{"formula": "InS", "sg": "C2/m", "case": "in the unit cell of InSe", "xc": "vdW-DF-cx", "lowest zone-centre optic mode frequency (negative when imaginary) [cm⁻¹]": 61.86}
{"formula": "Ru3W2", "sg": "I4/mmm", "xc": "PET-MAD-S 1.6 (machine-learned potential)", "formation energy from the elements [eV atom⁻¹]": 0.2}
{"formula": "ZnTe", "case": "uniaxially strained by -3% along [110]", "measured": "unstrained ZnTe (sphalerite, F-43m): band gap = 2.25 eV (at Γ)", "xc": "PBE0", "calculated Eg [eV]": 2.5}
{"formula": "MoSe2", "case": "sheet, -1% biaxial strain in its plane", "xc": "PW91", "calculated Eg [eV]": 1.6}
{"formula": "Co3Cd2O5", "sg": "I-4m2", "xc": "r2SCAN", "remark": "doubtful: it includes the strain energy of another functional's geometry", "formation energy from the elements [eV atom⁻¹]": -1.1}
{"formula": "ZrSiC2", "sg": "P3m1", "xc": "PBEsol", "mass density [g/cm^3]": 4.529, "mean nearest-neighbour (NN) spacing [angstrom]": 1.981, "unit-cell parameter a [angstrom]": 3.292, "cell length c [angstrom]": 16.80, "Zr-site bond length averaged over the 4 nearest neighbours [angstrom]": 2.139}
{"formula": "ZnGaInO4", "sg": "R3m", "case": "(0001) in-plane biaxial strain of +1.2%", "xc": "PBEsol", "total energy per atom referenced to zero strain [meV atom⁻¹]": 2.522, "average in-plane stress (tensile positive) [GPa]": 3.001}
{"formula": "Cd2Be", "sg": "Amm2", "xc": "PET-MAD-S 1.6 (machine-learned potential)", "volume per atom [A^3/atom]": 19}
{"formula": "Hg2Mn2SeTe3", "sg": "P3m1", "xc": "PBE", "remark": "doubtful", "mean nearest-neighbour (NN) spacing [angstrom]": 2.878}
{"formula": "cubic ZnS", "case": "uniaxially strained by -1.6% along [110]", "measured": "unstrained ZnS (β, F-43m): density = 4.09 g/cm³ (300 K)", "xc": "PBE", "mass density [g/cm^3]": 4.023, "mean nearest-neighbour (NN) spacing [angstrom]": 2.352, "shortest Zn–X distance (X in the first shell) [angstrom]": 2.352, "distance from Zn to its farthest first-shell neighbor [angstrom]": 2.359, "strain averaged over the two transverse directions [%]": 0.460}
{"formula": "Pb2SSe", "sg": "P2/m", "xc": "PBEsol", "unit-cell parameter a [angstrom]": 7.349, "b [angstrom]": 4.244, "cell length c [angstrom]": 10.40, "mass density [g/cm^3]": 8.072, "mean nearest-neighbour (NN) spacing [angstrom]": 2.981, "β (conventional cell) [°]": 90.00}
{"formula": "SnHfS4", "sg": "Pc", "xc": "PET-OMat-S (machine-learned potential)", "remark": "without LO-TO splitting", "highest Γ-point phonon frequency [cm⁻¹]": 343}
{"formula": "KF", "sg": "Fm-3m", "case": "uniaxially strained by +1.5% along [111]", "measured": "unstrained KF (Fm-3m): volume = 19.11 Å³/atom (diffraction)", "xc": "CHGNet 0.3.0 (machine-learned potential)", "volume per atom [A^3/atom]": 21}
{"formula": "NbHf5C6", "sg": "C2/m", "case": "(001) in-plane biaxial strain of +2.4%", "xc": "r2SCAN", "distance from Hf to its farthest first-shell neighbor [angstrom]": 2.360, "lattice strain Δd/d0 of the (001) planes [%]": -1.142}
{"formula": "Zn2SO4", "sg": "P2/c", "xc": "PBE+D3(BJ)", "lowest zone-centre optic mode frequency (negative when imaginary) [cm⁻¹]": 58.49}
{"formula": "NbTiSi4", "sg": "Amm2", "xc": "PET-OMat-S (machine-learned potential)", "formation energy from the elements [eV atom⁻¹]": -0.5}